When aluminum on the germanium site (Al_Ge) in Ge3 N8 Si3 (R3, no. 146) (on 1 of 6 sublattice sites) is calculated with LDA, the theoretical widest gap near the Fermi level is 3.048 eV and the theoretical gap between filled and empty levels is 0.000 eV.
When Hg1 Mg1 Se2 (R3m, no. 160) is calculated with HSE06@PBE, the theoretical widest gap near the Fermi level is 1.189 eV and the theoretical gap between filled and empty levels is 1.189 eV.
When a neutral In-on-P antisite in AlIn3P4 (P-43m) (32-atom cell) is calculated with r²SCAN (remark: doubtful), the theoretical widest gap near the Fermi level is 0.392 eV. As measured, AlIn3P4 (alloy, P63mc) has a band gap of 2.05 eV (nanostructure, 300 K, cathodoluminescence).
We ran PBEsol on a neutral interstitial hydrogen atom (H_i) in tetragonal γ-LiAlO2 (supercell of 32 atoms) and found that its theoretical widest gap near the Fermi level is 4.356 eV and its theoretical gap between filled and empty levels is 0.000 eV.
When indium on the molybdenum site (In_Mo) in Mo1 Se4 W1 (P-6m2, no. 187) (on 1 of 4 sublattice sites) is calculated with vdW-DF-cx, the theoretical widest gap near the Fermi level is 0.465 eV and the theoretical gap between filled and empty levels is 0.000 eV. Experimentally, Mo0.5W0.5Se2 (monolayer, P63/mmc) has an optical gap of 1.57 eV (monolayer, 300 K, photoluminescence).
We ran PBE0 on Hf1 O8 Ti2 Zr1 (Pm, no. 6) and found that its theoretical widest gap near the Fermi level is 5.150 eV and its theoretical gap between filled and empty levels is 5.150 eV.
When a neutral zinc antisite on the mercury site (Zn_Hg) (site 2 of 2) in Cd1 Hg2 Te4 Zn1 (I-4, no. 82) (supercell of 32 atoms) is calculated with PBE0+D3(BJ), the theoretical widest gap near the Fermi level is 1.601 eV and the theoretical gap between filled and empty levels is 1.601 eV.
When arsenic on the selenium site (As_Se) (site 1 of 2) in Cd3 Se2 Te1 (P3m1, no. 156) (on 1 of 18 sublattice sites) is calculated with r²SCAN+D4, the theoretical widest gap near the Fermi level is 0.677 eV and the theoretical gap between filled and empty levels is 0.000 eV.
When Al1 In3 N4 (Pm, no. 6) is calculated with PBE+D3(BJ), the theoretical widest gap near the Fermi level is 0.299 eV and the theoretical gap between filled and empty levels is 0.299 eV.
We ran PBEsol on cerium on the tin site (Ce_Sn) in Ge1 N4 Si1 Sn1 (I212121, no. 24) (on 1 of 4 sublattice sites) and found that its theoretical widest gap near the Fermi level is 1.313 eV and its theoretical gap between filled and empty levels is 1.313 eV.
When sulfur on the tellurium site (S_Te) (next to 3 Sb) in Ge2 Sb1 Sc1 Te5 (P3m1, no. 156) (on 1 of 20 sublattice sites) is calculated with LDA, the theoretical widest gap near the Fermi level is 0.249 eV and the theoretical gap between filled and empty levels is 0.249 eV.
When Mg1 O1 Se1 (R3, no. 146) is calculated with HSE06, the theoretical widest gap near the Fermi level is 2.447 eV and the theoretical gap between filled and empty levels is 2.447 eV.